- SrCuCo2F8 (space group Cmmm, No. 65), (100) slab, 10.2 Å thick layer: r2SCAN (remark: doubtful: the gap is so narrow that the bands may be crossed or inverted) calculated band gap 0.02 eV
- YCuSe2 (space group P2/m, No. 10): WC calculated band gap 0.66 eV
- BiSbSeTe2 (space group P2/m, No. 10): BLYP+D3 calculated band gap 0.19 eV
- Ir3Ni (space group Pmmm), (110) surface, 6.5 Å film: HSE06 calculated band gap 0.00 eV
- Cu2Bi2O2SSe (space group P4mm, No. 99): HSE06+D3(BJ) calculated band gap 1.33 eV [experiment: BiCuOS0.5Se0.5 (alloy, P4/nmm): band gap = 0.89 eV (infrared diffuse reflectance)]
- BaHfAs2 (space group P63/mmc, No. 194), (11-20) slab, 10.0 Å thick layer: rMS-RPBEl calculated band gap 0.00 eV
- Au2GeBi2 (space group P-1, No. 2), (010) slab, 12.0 Å thick layer: HSE06 calculated band gap 0.00 eV
- MgPt2Ga (space group Fmmm, No. 69): r2SCAN+rVV10 calculated band gap 0.00 eV
- Pb3S2Br2, (001) film, ~8 Å thick, indexed on the ordered crystal's axes, outermost Br replaced by Cl: HSE06 calculated band gap 2.44 eV
- Ta3WC2N2 (space group Pmm2, No. 25): HSE06 calculated band gap 0.00 eV
- NiPt3Ge2 (space group Pmc21, No. 26): LDA calculated band gap 0.00 eV
- Y4CoAg (space group C2/c, No. 15), (100) slab, 12.2 Å thick layer: vdW-DF-cx calculated band gap 0.00 eV
- CaSc4Zn5 (space group P4/mmm, No. 123), (110) slab, 9.5 Å thick layer: LDA calculated band gap 0.00 eV
- ordered Ba0.5Sr1.5Zn (space group C2/m, No. 12): HSE06 calculated band gap 0.00 eV
- ScRuIn (space group I4mm): PBEsol (remark: doubtful: the gap is so narrow that the bands may be crossed or inverted) calculated band gap 0.12 eV
- RaBe2P2 (space group I4/mmm, No. 139): HISS calculated band gap 1.21 eV
- NbAs2 (space group C2/m), (100) surface, 16.3 Å film: r2SCAN calculated band gap 0.00 eV [experiment: bulk NbAs2 (C2/m): band gap = 0 eV (a metal, no gap)]
- Ni2AgCuIn8 (space group P422, No. 89), (110) slab, 9.3 Å thick layer: HSE06 calculated band gap 0.00 eV
- LiTaCoAl (space group F-43m, No. 216), (110) slab, 4.2 Å thick layer: PBEsol calculated band gap 0.00 eV
- rocksalt cobaltous oxide (space group Fm-3m, No. 225): r2SCAN calculated band gap 0.00 eV
- CaZn2AlSi (space group I-4m2, No. 119), (100) slab, 10.0 Å thick layer: r2SCAN+rVV10 calculated band gap 0.00 eV
- Hf4Fe, (100) film, ~12 Å thick, outermost Hf replaced by Zr: HSE06 calculated band gap 0.00 eV
- Ca2AgIn (space group Fm-3m), (110) surface, 7.9 Å film: v2-sregTM calculated band gap 0.00 eV
- Zn2HfSiO6 (space group R3, No. 146): HSE06 calculated band gap 5.35 eV